First-principles data

r²SCAN+rVV10 run on BaTiO3-based perovskite alloy with 1 Mg on the Ti sublattice and 2 La on the Ba sublattice per 8 formula units, most stable configuration found, fully relaxed, monoclinic Cm, pseudocubic a ≤ b ≤ c (remark: not checked against measurements) finished: cell parameter a = 3.959 Å, cell length b = 3.992 Å, c = 3.992 Å, cell volume divided by the number of formula units = 63.10 Å^3, average bond angle at the anions bridging octahedra = 173.2 degrees, greatest deviation of any interaxial angle from 90° = 0.3 degrees
r²SCAN+rVV10 run on Be+Hf co-substituted rocksalt GaN (cation-site fractions: 12.5% Be, 12.5% Hf), no applied stress, one SQS realization with cell contents Ga36Be6Hf6N48 (remark: not checked against measurements) finished: unit-cell parameter a = 4.263 Å
DFT-LDA run on B3-type AlN with cation-site occupancies of 4.17% Ga and 4.17% Lu, no applied stress, one SQS realization with cell contents Al44Ga2Lu2N48 (remark: not checked against measurements) finished: unit-cell parameter a = 4.376 Å
r²SCAN+rVV10 run on GaN in the flat-layer P6_3/mmc-type hexagonal structure (planarity imposed), with Mg on 16.7% and Si on 16.7% of cation sites, wz (0001) in-plane lattice, ε_∥ = 0%, 1 SQS, Ga32Mg8Si8N48 (remark: not checked against measurements) finished: unit-cell parameter a = 3.165 Å, lattice parameter c = 4.919 Å
DFT (PBEsol) run on perovskite BaZrO3 (1 V_Ba + 2 H_i, 8-f.u. supercell), minimum-energy configuration among those tried, full stress relaxation, space group 25, pseudocubic axes a ≤ b ≤ c (remark: not checked against measurements) finished: cell parameter a = 4.151 Å, cell length b = 4.172 Å, c = 4.205 Å, cell volume divided by the number of formula units = 72.83 Å^3, average bond angle at the anions bridging octahedra = 167.3 degrees
DFT (PBEsol) run on Sr,Ta-codoped polar orthorhombic Hf0.5Zr0.5O2 (Pca2₁) with 6.25% Sr and 12.5% Ta on the cation sites, no applied stress, one SQS realization with cell contents Hf13Zr13Ta4Sr2O64 (remark: not checked against measurements) finished: unit-cell parameter a = 5.255 Å, b-axis length = 5.046 Å, lattice parameter c = 5.098 Å
DFT (PBEsol) run on B3-type GaN with cation-site occupancies of 8.33% Li and 16.7% Ti, no applied stress, one SQS realization with cell contents Ga36Ti8Li4N48 (remark: not checked against measurements) finished: unit-cell parameter a = 4.517 Å
r²SCAN+rVV10 run on Be+Si co-substituted rocksalt GaN (cation-site fractions: 16.7% Be, 16.7% Si), no applied stress, one SQS realization with cell contents Ga32Be8Si8N48 (remark: not checked against measurements) finished: unit-cell parameter a = 4.144 Å
DFT-LDA run on rock salt AlN with Si on 4.17% of the cation sites and C on 4.17% of the anion sites, stress-free, one quasi-random Al46Si2C2N46 cell (remark: not checked against measurements) finished: unit-cell parameter a = 4.013 Å
r²SCAN+rVV10 run on polar orthorhombic (Pca21) HfO2 with La on 6.25% of the cation sites and P on 6.25% of the cation sites, stress-free, one quasi-random Hf28La2P2O64 cell (remark: not checked against measurements; the polar phase is strongly distorted) finished: unit-cell parameter a = 5.278 Å, b-axis length = 5.078 Å, lattice parameter c = 5.120 Å
r²SCAN+rVV10 run on polar orthorhombic (Pca21) HfO2 with Ba on 3.12% of the cation sites and W on 3.12% of the cation sites, stress-free, one quasi-random Hf30BaWO64 cell (remark: not checked against measurements) finished: unit-cell parameter a = 5.255 Å, b-axis length = 5.045 Å, lattice parameter c = 5.071 Å
r²SCAN+rVV10 run on BaTiO3-based perovskite alloy with 1 Nd on the Ba sublattice and 1 Al on the Ti sublattice per 8 formula units, single SQS, zero stress, space group R3m, pseudocubic axes a ≤ b ≤ c (remark: not checked against measurements) finished: cell parameter a = 3.967 Å, cell length b = 3.967 Å, c = 3.967 Å, cell volume divided by the number of formula units = 62.45 Å^3, average bond angle at the anions bridging octahedra = 174.1 degrees, greatest deviation of any interaxial angle from 90° = 0.1 degrees
DFT (PBEsol) run on rock-salt SrO with 4 Be for Sr in 16 formula units, one quasi-random cell, stress-free, space group P1, pseudocubic axes a ≤ b ≤ c (remark: not checked against measurements) finished: cell parameter a = 4.962 Å, cell length b = 5.032 Å, c = 5.104 Å, cell volume divided by the number of formula units = 31.61 Å^3, greatest deviation of any interaxial angle from 90° = 6.5 degrees
RPBE run on PdSi (No. 62), isotypic with MnP, axes chosen so that b < a < c finished: a-axis lattice constant = 5.668 Å, b-axis length = 3.467 Å, c = 6.236 Å [lab value: a = 5.599, b = 3.381, c = 6.133 Å (diffraction, on the paper's own axes)]
DFT-LDA run on zinc blende AlN with Be on 12.5% of the cation sites and Sn on 12.5% of the cation sites, stress-free, one quasi-random Al36Be6Sn6N48 cell (remark: not checked against measurements) finished: unit-cell parameter a = 4.365 Å
DFT (PBEsol) run on perovskite SrTiO3 with 4 Ca for Sr and 4 Hf for Ti in 8 formula units, one quasi-random cell, stress-free, space group P1, pseudocubic axes a ≤ b ≤ c (remark: not checked against measurements) finished: cell parameter a = 3.937 Å, cell length b = 3.945 Å, c = 3.951 Å, cell volume divided by the number of formula units = 61.36 Å^3
DFT-LDA run on wurtzite AlN with Fe on 8.33% of the cation sites, stress-free, one quasi-random Al44Fe4N48 cell (remark: not checked against measurements) finished: unit-cell parameter a = 3.096 Å, lattice parameter c = 4.958 Å
DFT (PBEsol) run on HfO2:N,H in the polar Pca21 orthorhombic phase, 1.56% N and 1.56% H anion-site substitution, unstrained Hf32O62NH supercell (remark: not checked against measurements) finished: unit-cell parameter a = 5.225 Å, b-axis length = 5.017 Å, lattice parameter c = 5.048 Å
DFT (PBEsol) run on layered hexagonal (held flat) Al0.67Sc0.33N with Zn on 4.17% of the cation sites and Si on 4.17% of the cation sites, stress-free, one quasi-random Al28Sc16Si2Zn2N48 cell (remark: not checked against measurements) finished: unit-cell parameter a = 3.435 Å, lattice parameter c = 4.270 Å
r2SCAN meta-GGA run on zinc blende AlN with Li on 4.17% of the cation sites and P on 4.17% of the cation sites, stress-free, one quasi-random Al44Li2P2N48 cell (remark: not checked against measurements) finished: unit-cell parameter a = 4.364 Å
DFT (PBEsol) run on wurtzite Zn0.67Mg0.33O with Na on 8.33% of the cation sites and compensating vacancies on 4.17% of the O sites, stress-free, one quasi-random Zn28Mg16Na4O46 cell (remark: not checked against measurements) finished: unit-cell parameter a = 3.279 Å, lattice parameter c = 5.200 Å
DFT-LDA run on cerium-doped, cation-deficient Zn0.67Mg0.33O, hexagonal BN-like polymorph with planarity enforced, 4.17% dopant and 4.17% compensating vacancies on cation sites, no applied stress, one SQS realization with cell contents Zn28Mg16Ce2O48 (remark: not checked against measurements) finished: unit-cell parameter a = 3.427 Å, lattice parameter c = 4.351 Å
r²SCAN+rVV10 run on layered hexagonal (held flat) ZnS with Mg on 4.17% of the cation sites, stress-free, one quasi-random Zn46Mg2S48 cell (remark: not checked against measurements) finished: unit-cell parameter a = 3.953 Å, lattice parameter c = 5.787 Å
DFT (PBEsol) run on rutile-type TiO2 with 2 substitutional Sc on the Ti sublattice and 1 vacancy on the O sublattice per 8-formula-unit cell, coherent epitaxial (101) film on SnO2, most stable of the arrangements tested, P1 structure, in the ideal rutile frame (remark: not checked against measurements; the film keeps a shear from its dopants' order) finished: cell parameter a = 4.756 Å, cell length b = 4.772 Å, c = 3.021 Å